Calculations on ClHoS [Pmmn, No. 59] with EV93 yield a largest local magnetic moment (spin contribution) of 3.807 μ_B. Calculations on VSe2 (vanadium selenide) [P63mc, No. 186] with vdW-DF2 yield a largest local magnetic moment (spin contribution) of 1.038 μ_B. With HSE06, we obtain for Cr3MnSe8 (chromium manganese selenide) [R-3m, No. 166] a largest local magnetic moment (spin contribution) of 3.621 μ_B. With r²SCAN, we obtain for K4NiO4 (potassium nickel oxide) [C2/m, No. 12] (cell parameters taken from Rb4NiO4) a largest local magnetic moment (spin contribution) of 0.980 μ_B. With PBEsol, we obtain for V3Ru2Fe2 [C2/m] (spins parallel) a largest local magnetic moment (spin contribution) of 1.601 μ_B. Calculations on Y2Mn5Rh3 [Cmc21] with PBE yield a largest local magnetic moment (spin contribution) of 3.640 μ_B. Calculations on MnO (manganese oxide) [R-3m, No. 166] with r²SCAN yield a largest local magnetic moment (spin contribution) of 4.445 μ_B. Experimentally, MnO (R-3m) has an ordered moment of 4.7 μB (NaCl type, rhombohedrally distorted, for Mn). Calculations on ClNdO4Y2 [P4/mmm, No. 123] with PBEsol+SOC yield a largest local magnetic moment (spin contribution) of 2.716 μ_B and a largest orbital moment magnitude on any atom of 1.922 μ_B. With PBEsol, we obtain for perovskite O3RbU a largest local magnetic moment (spin contribution) of 0.851 μ_B. In experiments on it, the ordered moment is 0.2 μB (for U, low-temperature neutron powder diffraction). With TASK, we obtain for CoPtBr6 [C2/m] (spins alternating (010) planes) a largest local magnetic moment (spin contribution) of 2.644 μ_B. Calculations on BaCoO8Se2 [R-3, No. 148] (collinear up-up-down state) with LDA+U yield a largest local magnetic moment (spin contribution) of 2.707 μ_B and an energy referenced to the solution from a parallel initial spin alignment of 0.473 meV per Co atom. With PBEsol+U, we obtain for orthorhombic O4PV [Cmcm, No. 63] (ferromagnetic alignment) a largest local magnetic moment (spin contribution) of 1.915 μ_B. Experimentally, O4PV (Cmcm) has an ordered moment of 0.8 μB (for V, at 2 K, by neutron diffraction, on a powder).